Calculated properties

We ran WC on Ag3Pd3Sn2 (R3m, rhombohedral) and found that its D(E) averaged from about 0.2 eV below to about 0.2 eV above EF is 0.339 states/eV per atom.
We ran LAK on LiIr2CuO6 (R3) and found that its D(E) averaged from about 0.2 eV below to about 0.2 eV above EF is 0.549 states/eV per atom.
When MoIr3 (P63/mmc) (-0.5% biaxial strain in the (0001) plane) is calculated with EV93 (remark: doubtful: the average over energy may be far from the value at the Fermi level itself, and can even change the other way), the D(E) averaged from about 0.2 eV below to about 0.2 eV above EF is 0.601 states/eV per atom.
We ran LDA (VWN) on rutile-type PdF2 (P42/mnm) (started as rutile) and found that its D(E) averaged from about 0.2 eV below to about 0.2 eV above EF is 0.846 states/eV per atom.
When Mg2CdS2Te (P3m1, trigonal) is calculated with r2SCAN, the D(E) averaged from about 0.2 eV below to about 0.2 eV above EF is 0.054 states/eV per atom.
When Ag7Zn3 (C2/m) (-1% biaxial strain in the (001) plane) is calculated with r2SCAN, the D(E) averaged from about 0.2 eV below to about 0.2 eV above EF is 0.234 states/eV per atom, the total energy per atom referenced to zero strain is 0.811 meV/atom and the average in-plane stress (σxx + σyy)/2 (tensile > 0) is -1.070 GPa.
When tantalum diselenide (TaSe2) (R-3m, rhombohedral) is calculated with HSE06+D3(BJ), the D(E) averaged from about 0.2 eV below to about 0.2 eV above EF is 0.426 states/eV per atom and the avg. Fermi velocity vF is 6.268 10⁵ m/s.
We ran r2SCAN on ZrMoSi (P-62m, hexagonal) and found that its D(E) averaged from about 0.2 eV below to about 0.2 eV above EF is 1.038 states/eV per atom and its relative energy E_rel (reference: Pnma structure) is 94.84 meV/atom.
When Sr2CoGe (R3m, rhombohedral) (-2% uniaxial strain along [0001]) is calculated with PBEsol, the D(E) averaged from about 0.2 eV below to about 0.2 eV above EF is 1.044 states/eV per atom.
When MnCo3 (P63/mmc) is calculated with optB88-vdW, the D(E) averaged from about 0.2 eV below to about 0.2 eV above EF is 1.857 states/eV per atom, the spin polarization ratio near the Fermi energy is -21.80 % and the maximum local spin moment is 2.567 μ_B. In the lab, Co0.75Mn0.25 (alloy, Fm-3m) shows an ordered moment of 0.6 μB (for Co, average moment).
We ran PBEsol on Ir8Ge (I4/mmm, tetragonal) (+3% biaxial strain in the (110) plane, other dimensions held) and found that its D(E) averaged from about 0.2 eV below to about 0.2 eV above EF is 1.227 states/eV per atom, its total energy per atom referenced to zero strain is 51.97 meV/atom and its average in-plane stress (σxx + σyy)/2 (tensile > 0) is 18.20 GPa.
We ran LDA+SOC on MnAg3 (Pm-3m, cubic) (remark: not the ground state) and found that its D(E) averaged from about 0.2 eV below to about 0.2 eV above EF is 0.831 states/eV per atom, its maximum local spin moment is 3.937 μ_B and its largest single-atom μ_orb (magnitude) is 0.007 μ_B.